Simulation summary

B3 BeS, r2SCAN-optimized structure
functional: r2SCANh
computed smallest direct band-gap energy E$_g$,dir: 6.88 eV

K$_2$Mg(CO$_3$)$_2$ in R$\bar{3}$m
functional: HSE06+D3
computed smallest direct band-gap energy E$_g$,dir: 6.25 eV

Cu2CdSiS4 in Pmn21, on the r2SCAN structure
functional: DD-RSH-CAM with spin-orbit coupling
computed smallest direct band-gap energy E$_g$,dir: 3.00 eV
experiment: optical gap 2.52 eV (at an unstated temperature, by diffuse reflectance spectroscopy)

CsIO$_3$ in R3m, r2SCAN-optimized structure
functional: G0W0@HSE06
computed smallest direct band-gap energy E$_g$,dir: 5.85 eV
experiment: band gap 4.2 eV (powder)

CsVO$_3$ in Pbcm, r2SCAN-optimized structure
functional: DD-r2SCANH with spin-orbit coupling
computed smallest direct band-gap energy E$_g$,dir: 6.47 eV

olivine-type Mg$_2$GeSe$_4$, r2SCAN-optimized structure
functional: an optimally tuned hybrid with spin-orbit coupling
computed smallest direct band-gap energy E$_g$,dir: 3.05 eV
experiment: band gap 2.02 eV (orthorhombic, single crystal)

GdScS$_3$ in Pnma, r2SCAN-optimized structure
functional: mBJ
computed smallest direct band-gap energy E$_g$,dir: 1.40 eV
experiment: band gap 2.1 eV (optical band gap)

SrTa2O6 in Pnma
functional: HSEsol
computed smallest direct band-gap energy E$_g$,dir: 4.85 eV
experiment: band gap 4.4 eV (orthorhombic)